BeCd₂O₃ in Imm2
functional: r²SCAN+rVV10
volume: 12.2 Å^3/atom

zinc-blende CoN
functional: r²SCAN+rVV10
volume: 9.3 Å^3/atom

Mo2CrS2Se4 in P3m1
functional: LDA+U
remark: not the ground state; doubtful
volume: 18.7 Å^3/atom

AgSbF₆ in R3̄, pressure: 3 GPa
functional: HSE06
volume: 14.8 Å^3/atom
experiment: AgSbF6 (Ia-3) at ambient pressure: volume = 14.70 Å³/atom (diffraction)

ScAl2Ga2N5 in R3m
functional: r2SCAN
volume: 11.6 Å^3/atom

AuNi₂In in F222
functional: HSE06
volume: 14.5 Å^3/atom

Ba₂La₂Te₃S in Cm
functional: PET-OMAD-S (machine-learned potential)
volume: 34.0 Å^3/atom

Ge7Si in P-43m
functional: r2SCAN
volume: 22.4 Å^3/atom

Mn₂CoGe in F4̄3m, -2% biaxial strain parallel to (001)
functional: PBEsol
volume: 11.1 Å^3/atom

Ni₃PdZn₄As₄ in P4̄3m
functional: MACE-MPA-0 (machine-learned potential)
volume: 16.1 Å^3/atom

ZnPS₃ in R3̄
functional: r²SCAN+D3(BJ)
volume: 19.6 Å^3/atom

SrCa₃Ge₂O₈ in Pm
functional: MACE-MPA-0 (machine-learned potential)
volume: 12.7 Å^3/atom

Cs₂Al₂SeS₃ in Pm
functional: rev-vdW-DF2
volume: 35.3 Å^3/atom

fergusonite LuNbO4 in C2/c, +2.4% uniaxial strain along [100]
functional: MACE-MPA-0+D3(BJ) (machine-learned potential)
volume: 12.0 Å^3/atom

Ta2Si3C4Ge in I-4m2, -3% biaxial strain in the (110) plane
functional: PET-OMat-S (machine-learned potential)
volume: 13.5 Å^3/atom

AuInGe in F-43m
functional: LDA
volume: 21.1 Å^3/atom

RbAsH₂ in Imm2
functional: PBE0
volume: 25.1 Å^3/atom

Si2CGe in Pmn21, -1.2% uniaxial strain along [010]
functional: r2SCAN
volume: 14.8 Å^3/atom

RbPt2Se3 in R-3m
functional: r2SCAN
volume: 27.1 Å^3/atom

BeCN2 in I-42d, at 3 GPa
functional: r2SCAN
volume: 9.1 Å^3/atom

Ba2Zn2AsSbF2 in P4mm
functional: r2SCAN
volume: 22.8 Å^3/atom

Ti₆Al₃C₂N in Cm, +1.2% biaxial strain parallel to (010)
functional: MACE-MPA-0 (machine-learned potential)
volume: 13.9 Å^3/atom

MgBi2O6 in P42/mnm
functional: optB88-vdW
volume: 13.5 Å^3/atom

SrZn₂Ge₂ in P3̄m1
functional: SG4
volume: 22.1 Å^3/atom